First-principles data

According to r2SCAN+D3(BJ)-ATM, orthorhombic NaH₃O₂ (space group Pbca) has an average volume per atom of 8.6 Å³ per atom.

At the r2SCAN level, tetragonal Ba₃In₂O₅Te (space group P4/mmm) shows an average volume per atom of 19.8 Å³ per atom.

According to r2SCAN+D4, scheelite-type LiBiF₄ has an average volume per atom of 12.9 Å³ per atom. Experiment gives it a volume of 13.25 Å³/atom (diffraction).

According to PBEsol, tetragonal SrZnCl₄ (space group I4₁/a) has an average volume per atom of 24.6 Å³ per atom.

At the r2SCAN+D4 level, cubic Ba₂MgSeO₆ (space group Fm-3m) shows an average volume per atom of 12.5 Å³ per atom.

According to TM, tetragonal Ba₄Hf₂ZrTiS₁₂ (space group I4mm) has an average volume per atom of 24.0 Å³ per atom.

At the r2SCAN+rVV10 level, orthorhombic WMoSeTe₃ (space group Pmn2₁) shows an average volume per atom of 24.5 Å³ per atom.

According to r2SCAN, cubic Ba₂AuP (space group Fm-3m) has an average volume per atom of 30.6 Å³ per atom.